Computed values

formula; symmetry; lab value; functional; result
Ag3Mg2F7; I4/mmm; -; HSE06; "computed Eg^dir 4.00 eV; bandgap calculated with spin–orbit coupling (SOC) 3.50 eV"
LiB2PO6; C2/c; -; HSE06; "computed Eg^dir 9.26 eV; bandgap calculated with spin–orbit coupling (SOC) 8.90 eV"
C5H5CdCl3N4; P2_1/c; -; HSE06; "computed Eg^dir 4.31 eV; bandgap calculated with spin–orbit coupling (SOC) 4.31 eV"
C14H13NO2; P-1; -; HSE06; "computed Eg^dir 3.06 eV; bandgap calculated with spin–orbit coupling (SOC) 3.04 eV"
MgTiPd2Bi2; I-42d; -; HSE06; "computed Eg^dir 0.21 eV; bandgap calculated with spin–orbit coupling (SOC) 0.27 eV; computed spin-orbit-corrected direct band-gap energy 0.27 eV"
Ra2ZnTeO6; Fm-3m; -; HSE06; "computed Eg^dir 2.24 eV; bandgap calculated with spin–orbit coupling (SOC) 2.24 eV; computed spin-orbit-corrected direct band-gap energy 2.24 eV"
Mn2O(PO4); C2/c; -; HSE06; computed Eg^dir 2.10 eV
Rb2LiRhH6; P-3m1; -; r2SCAN; computed Eg^dir 3.67 eV
beta-Zn2P2O7; C2/m; -; HSE06; "computed Eg^dir 6.53 eV; bandgap calculated with spin–orbit coupling (SOC) 5.94 eV"
CdSe; P42/mnm; CdSe (P63mc): band gap 1.7 eV (bulk); r2SCAN+rVV10; computed Eg^dir 1.18 eV
Sr2FeCrO6; P1; -; HSE06; computed Eg^dir 1.65 eV
C2H4K2N8O2; P21/c; -; HSE06; "computed Eg^dir 5.62 eV; bandgap calculated with spin–orbit coupling (SOC) 5.46 eV"
RbLiUS3; Cmcm; -; HSE06; computed Eg^dir 2.74 eV
benzene I (C6H6); -; band gap 7.6 eV (lower end of the quoted range of measured gaps); HSE06; "computed Eg^dir 5.51 eV; bandgap calculated with spin–orbit coupling (SOC) 5.37 eV"
CuCoCl3; C2/m; -; HSE06; computed Eg^dir 2.76 eV
Sr4RuO6; R-3c; -; HSE06; computed Eg^dir 1.94 eV